First-principles data

According to rev-vdW-DF2, ordered Sn0.5Ge0.5S (#11) has a mean bond length between the S site and its 3 nearest neighbours of 2.575 Å. According to PBE, Ta2O5 (Pbam) has a ΔEf of -2.91 eV atom⁻¹. Experiment gives Ta2O5 (phase not stated) a formation enthalpy of -2050 kJ/mol, or -3.04 eV/atom (293 K). According to PBEsol, CoPtFe2 (#47) has a mass density of 12.47 g cm⁻³, an average nearest-neighbor distance ⟨dNN⟩ of 2.494 Å, an a-axis lattice constant of 2.643 Å, a cell length b of 3.514 Å, a lattice parameter c of 5.242 Å and a mean bond length between the Fe site and its 12 nearest neighbours of 2.585 Å. At the r²SCAN+rVV10 level, ScCl3 (#148) (ε_biax = +4.5% in the (0001) plane) (remark: without LO-TO splitting) shows a top zone-centre optical mode of 333 cm⁻¹. At the r2SCAN level, Zr2N2O (#139) shows a ΔEf of -2.36 eV atom⁻¹. At the GW (G0W0 from PBE) level, wurtzite GaN (ε_biax = +2% in the (0001) plane) shows a computed minimum direct energy gap of 2.796 eV. As measured, unstrained GaN (wurtzite, P63mc) has a band gap of 3.4 eV (optical). According to SevenNet-l3i5 (machine-learned potential), β-tridymite SiO2 has a ΔEf of -2.79 eV atom⁻¹. In experiments on SiO2 (P3221), the formation enthalpy is -910.6 kJ/mol (298.15 K, CODATA key value). At the PBE level, Ca2Mg2HfScGe4 (#38) (ε_biax = +0.8% in the (001) plane) shows a computed VBM–CBM gap of 0.00 eV. According to PBE, HfZrSi2O8 (#3) (remark: doubtful) has a hole eff. mass (directional harmonic avg.) of 2.165 mₑ. At the PBE level, Li3CuO3 (#136) (remark: doubtful) shows a computed minimum direct energy gap of 1.213 eV. At the vdW-DF-cx level, MnFe2CoNi8 (#99) shows a density of states N(E) averaged over approximately EF ± 0.4 eV of 0.883 states/eV per atom, a spin polarization P close to the Fermi level of -34.21 % and a largest atomic spin magnetic moment of 3.122 Bohr magnetons. According to PBE+U, Sr2Fe3O5 (#10) has a mean atomic volume of 14.5 A^3/atom.